Task: estimate the r²SCAN result for titanium vanadium germanide (Ti4VGe3) [I4/mcm].
Answer: total magnetic moment per atom 0.00 μB per atom

Task: estimate the r²SCAN result for O8Rb2Se2Sr [R-3m].
Answer: total magnetic moment per atom 0.00 μB per atom

Task: estimate the r²SCAN result for silver chromium selenide (AgCrSe2) [R3m].
Answer: total magnetic moment per atom 0.00 μB per atom
In experiments on it, the saturation moment per atom is 0.7 μB (hexagonal delafossite-type, polar R3m, single crystal, in a saturating field, pulsed-field magnetization).

Task: estimate the r²SCAN result for hafnium selenide (Hf3Se4) [Cmmm].
Answer: total magnetic moment per atom 0.00 μB per atom

Task: estimate the r²SCAN result for barium indium carbide (BaIn2C2) [P-3m1].
Answer: total magnetic moment per atom 0.00 μB per atom

Q: What does r²SCAN give for the Rh-Au compound RhAu8 [I4/mmm]?
A: The total magnetic moment per atom is 0.00 μB per atom.

Task: estimate the HSE06 result for calcium vanadium oxide (Ca5VO6) [C2/m].
Answer: total magnetic moment per atom 0.00 μB per atom

Task: estimate the vdW-DF-cx result for Cu2Te3 [C2/m].
Answer: total magnetic moment per atom 0.00 μB per atom

Q: What does r²SCAN give for niobium nickel antimonide (NbNi12Sb3) [P4/mmm] (remark: the magnetic order is undecided)?
A: The total magnetic moment per atom is 0.00 μB per atom.

Q: What does r2SCAN+rVV10 give for SrLaNiRuO6 [Pc]?
A: The total magnetic moment per atom is 0.00 μB per atom.

Q: What does optB86b-vdW give for tin telluride (Sn2Te3) [R-3m]?
A: The total magnetic moment per atom is 0.00 μB per atom.

Q: What does r2SCAN+rVV10 give for potassium telluride (K2Te3) [Pnma]?
A: The total magnetic moment per atom is 0.00 μB per atom.

Task: estimate the r2SCAN+U result for calcium cobalt niobium oxide (Ca3CoNb2O9) [P21/c].
Answer: total magnetic moment per atom 0.00 μB per atom

Task: estimate the r2SCAN+rVV10 result for iron nitride (FeN) [F-43m].
Answer: total magnetic moment per atom 0.00 μB per atom

Task: estimate the r²SCAN result for lanthanum silver nickel oxide (LaAg3Ni4O12) [Im-3].
Answer: total magnetic moment per atom 0.20 μB per atom

Task: estimate the r2SCANh result for AlBO4Pb [Pnma].
Answer: total magnetic moment per atom 0.00 μB per atom

Q: What does r²SCAN give for Sr2CoO4 [I4/mmm] (remark: the magnetic order is undecided)?
A: The total magnetic moment per atom is 0.29 μB per atom.

Q: What does r²SCAN give for ordered ZnSe0.5S0.5 [P-4m2]?
A: The total magnetic moment per atom is 0.00 μB per atom.

Q: What does r2SCAN+rVV10 give for Ga4Sb3P [P-43m]?
A: The total magnetic moment per atom is 0.00 μB per atom.

Q: What does r²SCAN give for GeSbTi [P4/nmm]?
A: The total magnetic moment per atom is 0.00 μB per atom.

Task: estimate the r²SCAN result for strontium magnesium oxide (SrMgO2) [Pnma].
Answer: total magnetic moment per atom 0.00 μB per atom

Task: estimate the r²SCAN result for AgCuSnTe4Zn [I-4].
Answer: total magnetic moment per atom 0.00 μB per atom

Task: estimate the r2SCAN+U result for sodium manganese oxide (NaMn16O32) [Pm] (remark: the magnetic order is undecided).
Answer: total magnetic moment per atom 0.27 μB per atom

Q: What does r²SCAN give for titanium iron arsenide (Ti3FeAs2) [P21/m]?
A: The total magnetic moment per atom is 0.38 μB per atom.

Task: estimate the r²SCAN result for sodium calcium bromide (NaCaBr3) [R-3].
Answer: total magnetic moment per atom 0.00 μB per atom

Q: What does HSE06 give for calcium vanadium oxide (Ca2V2O7) [P-1]?
A: The total magnetic moment per atom is 0.00 μB per atom.

Q: What does r²SCAN give for the Mn-Co-Ga compound MnCo2Ga4 [R-3m]?
A: The total magnetic moment per atom is 0.00 μB per atom.

Task: estimate the r²SCAN result for NOTi2 [P4/mmm].
Answer: total magnetic moment per atom 0.00 μB per atom

Task: estimate the r²SCAN result for MnNi4Al3 [R-3m] (remark: the magnetic order is undecided).
Answer: total magnetic moment per atom 0.00 μB per atom

Q: What does r2SCAN+rVV10 give for calcium phosphide (Ca3P4) [Fdd2]?
A: The total magnetic moment per atom is 0.00 μB per atom.

Q: What does r²SCAN give for cesium iron oxide (Cs3FeO3) [P21/c]?
A: The total magnetic moment per atom is 0.00 μB per atom.

Q: What does r2SCAN+rVV10 give for Li2B2Se5 [C2/c]?
A: The total magnetic moment per atom is 0.00 μB per atom.